{"compound": "hcp Co", "space_group": "P63/mmc", "system": "+2% uniaxial strain along [1-100]", "method": "EAM (force field)", "volume [Å³/atom]": 11.2, "experiment": "unstrained Co (P63/mmc): volume = 11.07 Å³/atom (diffraction)"}
{"compound": "Ta2BaK2O7", "space_group": "I4/mmm, tetragonal", "method": "DFT-LDA", "mean electronic relative permittivity": 4.329, "long-wavelength refractive index (mean over directions)": 2.080, "birefringence (extraordinary less ordinary index)": -0.172}
{"compound": "CuCNS", "space_group": "P63mc", "system": "+1% biaxial strain in the (10-10) plane", "method": "r2SCAN meta-GGA", "remark": "without LO-TO splitting", "highest zone-center phonon [cm-1]": 2196, "experiment": "unstrained CuCNS (3-layer polytype, R3m): highest zone-centre phonon = 2173 cm⁻¹ (powder, Raman)"}
{"compound": "MgSnO3 (magnesium metastannate)", "space_group": "Imma, orthorhombic", "method": "r2SCAN meta-GGA", "mean electronic relative permittivity": 3.771, "long-wavelength refractive index (mean over directions)": 1.942}
{"compound": "chalcopyrite cadmium silicon arsenide", "space_group": "I-42d, tetragonal", "system": "(100)-plane biaxial strain: -1%", "method": "PET-MAD-S 1.6 (machine-learned potential)", "energy relative to the unstrained cell [meV/atom]": 1.425, "mean in-plane stress, positive in tension [GPa]": -0.946}
{"compound": "MnLaSbO6", "space_group": "P312, trigonal", "system": "(10-10)-plane biaxial strain: -2%", "method": "r2SCAN meta-GGA", "volume [Å³/atom]": 12.9}
{"compound": "NbY6O12", "space_group": "R-3, rhombohedral", "method": "HSE06 hybrid DFT", "theoretical band gap [eV]": 0.00}
{"compound": "Ti2WZrSi4", "space_group": "Pm, monoclinic", "method": "optPBE-vdW", "formation energy [eV/atom]": -0.51}
{"compound": "ZnBe3S3Se", "space_group": "P3m1, trigonal", "method": "MACE-MPA-0 (machine-learned potential)", "remark": "without LO-TO splitting", "highest zone-center phonon [cm-1]": 587}
{"compound": "ordered CaTe0.2Se0.8", "space_group": "Immm, orthorhombic", "system": "P = 1.5 GPa", "method": "r2SCAN meta-GGA", "remark": "without LO-TO splitting", "highest zone-center phonon [cm-1]": 250}
{"compound": "Ti3MoCuNi", "space_group": "I4/mmm", "system": "-1% biaxial strain in the (110) plane", "method": "r2SCAN meta-GGA", "strain normal to the (110) plane [%]": 1.183}
{"compound": "TiFeNiAl", "space_group": "F-43m", "system": "+4.5% biaxial strain in the (001) plane, other dimensions held", "method": "PET-OMat-S (machine-learned potential)", "remark": "without LO-TO splitting", "highest zone-center phonon [cm-1]": 305}
{"compound": "PdYLiSi", "space_group": "F-43m, cubic", "method": "AM05", "theoretical smallest direct gap [eV]": 1.017}
{"compound": "ordered Zn1.5Cd0.5OS", "space_group": "C2, monoclinic", "method": "r2SCAN+D3(BJ)", "electron effective mass [m_e]": 0.17}
{"compound": "anatase titanium dioxide", "space_group": "I41/amd, tetragonal", "method": "DFT (PBEsol)", "volume [Å³/atom]": 11.3, "experiment": "volume = 12.01 Å³/atom (diffraction)"}
{"compound": "MoNb6", "space_group": "C2/m, monoclinic", "method": "HSE06 hybrid DFT", "remark": "without LO-TO splitting", "highest zone-center phonon [cm-1]": 220}